wurtzite zinc telluride [P63mc], at 2 gigapascals
functional: hybrid DFT (HSE06)
calculated band gap: 2.45 eV
measured: ZnTe (P63mc): band gap = 2.3 eV (nanostructure, micro-photoluminescence of single nanowires at room temperature)

ordered K1.5Na0.5Mo0.5W0.5O4 [P3m1], uniaxial strain ∥ [11-20]: -0.5%
functional: hybrid DFT (HSE06)
calculated band gap: 6.31 eV

CuKCl2 [R-3m], (0001) biaxial strain, ε = -1%
functional: DFT (r2SCAN)
calculated band gap: 3.42 eV

ordered Sr0.5Ca0.5BiO3 [R3], (10-10) biaxial strain, ε∥ = -2.25%, ε⊥ = 0
functional: DFT (r2SCAN)
calculated band gap: 2.60 eV

Pt3Fe2Mn [P4/mmm]
functional: hybrid DFT (HSE06)
remark: not the ground state
calculated band gap: 0.00 eV

ordered In0.2Al0.8N [Imm2], (001) biaxial strain, ε∥ = -3%, ε⊥ = 0
functional: hybrid DFT (HSE06)
calculated band gap: 3.70 eV
measured: In0.2Al0.8N (alloy, P63mc): band gap = 4.24 eV (film, along c, 300 K, spectroscopic ellipsometry)

Ga2Re2YC [P4/mmm]
functional: HISS
calculated band gap: 0.00 eV

ordered Zn0.25Hg0.75S [R3m]
functional: BEEF-vdW
calculated band gap: 0.00 eV

ordered MgSn0.5Si0.5N2 [I-42m], -4.5% strain along [100], no Poisson relaxation
functional: hybrid DFT (HSE06)
calculated band gap: 2.99 eV

Sn8AuCu [C222]
functional: HISS
calculated band gap: 0.00 eV

BaIn2Cl2Br2 [C2/m], fixed In2PbCl2Br2 cell
functional: M08-HX
calculated band gap: 4.80 eV

AlPdZrMg [F-43m], fixed MgZrPdZn cell
functional: DFT (PBEsol)
calculated band gap: 0.00 eV